Cs4Sn3PbCl12 (Im-3m) by MACE-MPA-0 (machine-learned potential) => shear modulus (Hill average) 10.90 GPa, Young's modulus (Hill average) 28.20 GPa, highest zone-centre vibration of the computed cell 269.7 cm⁻¹, Poisson's ratio (Hill average) 0.293, longitudinal speed of sound in a polycrystal 3.276 km/s, transverse speed of sound in a polycrystal 1.771 km/s
GeSb2STe3 (R3m) by LDA => shear modulus (Hill average) 28.84 GPa, Young's modulus (Hill average) 71.70 GPa, elastic constant C11 94.34 GPa, elastic constant C12 26.65 GPa, elastic constant C13 31.23 GPa, elastic constant C33 59.68 GPa
SiGe2N4 (P2_1/m) by PET-OMat-S+D3(BJ) (machine-learned potential) => shear modulus (Hill average) 87.34 GPa, Young's modulus (Hill average) 228.2 GPa, energy of mixing from Ge3N4 and Si3N4 in the P63/m structure 8.787 meV/atom
TaTi2NbO8 (Pmmm) by MACE-MPA-0 (machine-learned potential) => shear modulus (Hill average) 79.53 GPa, Young's modulus (Hill average) 210.5 GPa, highest zone-centre vibration of the computed cell 597.3 cm⁻¹, Poisson's ratio (Hill average) 0.323, longitudinal speed of sound in a polycrystal 7.130 km/s, transverse speed of sound in a polycrystal 3.643 km/s
TaNb2N5 (Cmc2_1) by MACE-MPA-0 (machine-learned potential) => shear modulus (Hill average) 63.32 GPa, Young's modulus (Hill average) 171.7 GPa, highest zone-centre vibration of the computed cell 682.1 cm⁻¹, energy of mixing from Ta3N5 and Nb3N5 in the Cmcm structure 7.954 meV/atom, Poisson's ratio (Hill average) 0.356, longitudinal speed of sound in a polycrystal 6.394 km/s
ordered W0.5Mo0.5N (P3m1) by PET-MAD-S 1.6 (machine-learned potential) => shear modulus (Hill average) 65.13 GPa, Young's modulus (Hill average) 179.3 GPa, elastic constant C11 311.9 GPa, elastic constant C12 124.5 GPa, elastic constant C13 258.8 GPa, elastic constant C33 544.0 GPa
ordered PtGe0.5Si0.5 (Pmn2_1) by PET-OMAD-S (machine-learned potential) => shear modulus (Hill average) 59.35 GPa, Young's modulus (Hill average) 159.9 GPa
ordered Sn0.5Si0.5O2 (Pc) by PBEsol => shear modulus (Hill average) 14.01 GPa, Young's modulus (Hill average) 31.16 GPa, Poisson's ratio (Hill average) 0.112
Sn2PtS2Se4 (Cm) by PET-OMAD-S+D3(BJ) (machine-learned potential) => shear modulus (Hill average) 28.87 GPa, Young's modulus (Hill average) 73.63 GPa, Poisson's ratio (Hill average) 0.275
ScInO3 (R3c) by LDA => shear modulus (Hill average) 72.32 GPa, Young's modulus (Hill average) 192.0 GPa, highest zone-centre vibration of the computed cell 643.3 cm⁻¹, energy of mixing from In2O3 and Sc2O3 in the R-3c structure 24.75 meV/atom, Poisson's ratio (Hill average) 0.327, longitudinal speed of sound in a polycrystal 6.977 km/s
CoCu (P2/m) by MEAM (force field) => shear modulus (Hill average) 67.43 GPa, Young's modulus (Hill average) 179.8 GPa
Cu (Fm-3m) by PET-OMat-S (machine-learned potential) => shear modulus (Hill average) 48.92 GPa, Young's modulus (Hill average) 131.9 GPa, elastic constant C11 177.9 GPa, elastic constant C12 128.9 GPa, elastic constant C44 77.52 GPa, Poisson's ratio (Hill average) 0.349; vs experiment: shear modulus 45.5 GPa (polycrystal, 293 K), Young's modulus 117 GPa (bulk material), C11 168.4 GPa (fcc), C12 121.4 GPa (single crystal, 300 K), C44 75.4 GPa (at room temperature, by averaging published measurements, on single crystals), Poisson's ratio 0.34 (polycrystal, 295 K)